DFT results

| Formula | Symmetry | System | Method | Remark | Result | experiment |
|---|---|---|---|---|---|---|
| Co3NiSi8 | R-3m | +2% biaxial strain in the (0001) plane | MACE-MPA-0 (machine-learned potential) | - | energy relative to the unstrained structure 11.24 meV per atom; mean in-plane stress σ_∥ (positive = tensile) 6.602 GPa | - |
| tetragonal tungsten(VI) oxide | P4/nmm | - | PET-MAD-S 1.6 (machine-learned potential) | without LO-TO splitting | top zone-centre optical mode 1019 1/cm | - |
| In3GaAl2P6 | P3m1 | +1.12% shear strain between [11-20] and [0001] | HSE06@PBE | - | computed E_g 1.6 eV | - |
| CaCo4Mn3O12 | Im-3 | - | PBE+U | - | total magnetic moment per atom 0.9 μ_B/atom | - |
| platinum (Pt) | - | - | r2SCAN | - | atomic volume 15 Å3/atom | volume 15.09 Å³/atom (diffraction) |
| I2KNa | R-3m | biaxial ε_∥ = +3%, (0001) plane | RPBE | - | atomic volume 46 Å3/atom | - |
| Fe2TiV | P4/mmm | - | MACE-MPA-0 (machine-learned potential) | - | G_VRH 81.53 GPa; Young's modulus (Voigt–Reuss–Hill average) 209.0 GPa; C11 247.0 GPa; C12 105.9 GPa; C13 112.9 GPa; C33 284.1 GPa | - |
| ScGaAl2O6 | Cm | - | r2SCAN | - | CBM effective mass 0.41 m₀ | - |
| Al2O6SrZr | P4/mmm | 6 GPa | r2SCAN+D3(BJ) | - | atomic volume 10 Å3/atom | - |
| CsGaOSe | Pmm2 | 1.5 GPa | SCAN | - | atomic volume 25 Å3/atom | - |
| rock salt germanium monoselenide | - | biaxial ε_∥ = -1.5%, (001) plane | AM05 | - | atomic volume 21 Å3/atom | unstrained GeSe (Pnma): volume 22.57 Å³/atom (diffraction) |
| SeTeZn2 | P3m1 | - | r2SCAN+rVV10 | - | B_0 58 GPa | - |
| TlNaI2 | P4/mmm | - | LDA | - | CBM effective mass 0.40 m₀ | - |
| NbRu2Ta | P4/mmm | biaxial ε_∥ = +1.5%, (001) plane | PBEsol | - | electronic density of states near the Fermi level (within about 0.2 eV) 0.921 states/eV per atom; mean in-plane stress σ_∥ (positive = tensile) 4.885 GPa | - |
| rutile SnO2 | P42/mnm | - | r2SCAN | - | E_form -1.9 eV atom⁻¹ | formation enthalpy -138.8 kcal/mol (rutile) |
| Co3Mo | Pm-3m | - | PBEsol | - | crystallographic density D_x 10.20 g/cm³; average nearest-neighbor distance ⟨d_NN⟩ 2.504 Å; a 3.541 Å; average Mo-site bond length (12 nearest neighbors) 2.504 Å | - |